| formula | space group | case | functional | remark | result | experiment |
|---|---|---|---|---|---|---|
| Ge2SSe | - | isolated sheet, -1.2% biaxial strain in its plane | LDA | - | ionization potential 4.28 eV | - |
| cadmium zinc telluride (CdZn3Te4) | P3m1 | - | optB88-vdW | - | formation enthalpy -0.44 eV per atom | - |
| germanium phosphide | - | isolated sheet, -0.5% biaxial strain in its plane | PBE0@PBE | - | electron affinity χ 3.31 eV | - |
| WSSe | R3m | - | RPBE | doubtful: it includes the strain energy of another functional's geometry | formation enthalpy -0.55 eV per atom | - |
| intermetallic RuCoMnNi | Pmmm | - | MACE-MPA-0 (machine-learned potential) | - | bulk elastic modulus 192 GPa | - |
| AlB2-type hafnium diboride | P6/mmm | -1.6% uniaxial strain along [0001] | optB88-vdW | - | lowest optical-branch frequency at the BZ center (negative for an imaginary mode) 443.1 cm-1 | - |
| Zr4CP4 | I4/mmm | - | GGA-PBEsol | - | ρ_calc 3.915 g/cc; average nearest-neighbor distance 2.439 Å; unit-cell parameter a 4.585 Å; c-axis lattice parameter 20.21 Å; first-shell ⟨d⟩ at the P site 2.616 Å | - |
| yttrium indium gallium nitride (YInGaN3) | Imm2 | - | PET-OMAD-S (machine-learned potential) | without LO-TO splitting | highest-frequency Γ mode without LO–TO splitting 563 cm-1 | - |
| SnSi2CO8 | P-4m2 | - | PBE+U | - | volume 17.5 Å3/atom | - |
| WReS2Se2 | Pm | +4.5% biaxial strain in the (001) plane | r²SCAN | doubtful: the average over energy may be far from the value at the Fermi level itself, and can even change the other way | density of electronic states g(E) within roughly 0.4 eV on either side of the Fermi level 0.389 states/eV per atom | - |
| 2H-gold | - | - | SCAN | - | density of electronic states g(E) within roughly 0.2 eV on either side of the Fermi level 0.289 states/eV per atom; average band velocity magnitude at EF 13.46 10⁵ m/s | - |
| lead cadmium telluride (PbCdTe2) | R3m | - | GGA-PBE | - | lowest optical-branch frequency at the BZ center (negative for an imaginary mode) 15.34 cm-1 | - |
| tantalum nickel silicide (TaNiSi2) | P4/mmm | - | GGA-PBEsol | - | volume 13.2 Å3/atom | - |
| calcium nitride fluoride | P-3m1 | - | GGA-PBEsol | - | unit-cell parameter a 3.425 Å; c-axis lattice parameter 6.053 Å; ρ_calc 3.055 g/cc; average nearest-neighbor distance 2.428 Å | - |
| arsenic | Pm-3m | - | PBE+D3(BJ) | doubtful | density of electronic states g(E) within roughly 0.2 eV on either side of the Fermi level 0.422 states/eV per atom | - |
| Bi2SSeTe | R3m | -1% biaxial strain in the (0001) plane | PBE+D3(BJ) | - | strain energy per atom 1.523 meV/atom; ⟨σ∥⟩ (tension positive) -0.842 GPa | - |
| manganese cobalt phosphide (MnCoP) | P-62m | - | GGA-PBE | - | total magnetic moment per atom 1.01 μB per atom | MnCoP (Pnma): saturation moment per atom = 1 μB (approximate) |
| AlGa3N2P2 | P3m1 | - | GGA-PBEsol | - | total DOS at the Fermi energy 0.106 states/eV per atom | - |
| Tl2Ga2SeTe3 | Fmm2 | at 4.5 GPa | PBEsol+D3(BJ) | - | calculated energy gap 0.00 eV | - |
| Hf2Ti2Si3Ge | Pm | +3.6% shear strain between [001] and [010] | PET-MAD-S 1.6 (machine-learned potential) | - | strain energy per atom 8.121 meV/atom; shear stress 4.523 GPa | - |
| B2 YZn | Pm-3m | - | GGA-PBEsol | - | elastic constant C44 46.74 GPa; melting temperature Tm 1279 K; νH 0.277; longitudinal acoustic velocity (polycrystalline average) 4.360 km s⁻¹; speed of sound (shear waves, polycrystal) 2.420 km s⁻¹; Debye temperature ΘD from the average sound velocity 287.3 K | C44 = 47.3 GPa (single crystal, single-crystal measurement), melting point = 1378 K, Debye temperature = 307 K (from the elastic constants, on a single crystal) |
| tungsten molybdenum oxide (W3MoO12) | P4/mmm | at 9 GPa | PET-OMat-S (machine-learned potential) | - | volume 13.7 Å3/atom | - |
| Al3As2Sb | P3m1 | +4.5% shear strain between [11-20] and [1-100] | MS2 | - | calculated energy gap 0.74 eV | - |
| intermetallic SrMg3 | P63/mmc | +1.5% biaxial strain in the (0001) plane | r²SCAN | - | density of electronic states g(E) within roughly 0.2 eV on either side of the Fermi level 0.637 states/eV per atom; ⟨σ∥⟩ (tension positive) 0.597 GPa | - |
| NbMoCN | P3m1 | +2.4% biaxial strain in the (0001) plane | GGA-PBE | - | unit-cell parameter a 3.004 Å; c-axis lattice parameter 5.719 Å; ρ_calc 7.984 g/cc; average nearest-neighbor distance 2.224 Å; minimum first-shell distance around Mo 2.203 Å; longest Mo–neighbour distance in the first coordination sphere 2.263 Å | - |
| InGaAlAs3 | Cm | - | mBJ | - | calculated energy gap 1.00 eV | - |
| barium bismuth tantalum oxide (Ba2BiTaO6) | P4/mmm | - | LDA | - | density of electronic states g(E) within roughly 0.2 eV on either side of the Fermi level 0.108 states/eV per atom | - |
| tin germanide (Sn3Ge) | C2/m | - | GGA-PBE | - | density of electronic states g(E) within roughly 0.2 eV on either side of the Fermi level 0.438 states/eV per atom | - |
| alpha-boron suboxide | - | - | SCAN | - | calculated lowest direct bandgap 2.134 eV | - |
| θ-tantalum nitride | - | +3.6% uniaxial strain along [0001], other dimensions held | GGA-PBE | - | average nearest-neighbor distance 2.270 Å; minimum first-shell distance around Ta 2.270 Å; longest Ta–neighbour distance in the first coordination sphere 2.270 Å | - |
| TiSiC2 | P3m1 | - | GGA-PBEsol | doubtful | mean clamped-ion dielectric constant 14.01 | - |
| nickel phosphorus trisulfide | C2/m | - | PBE+D3(BJ) | doubtful: the k-points may have missed a band edge, or a crossing of bands | electron band mass 1.20 m_0 | - |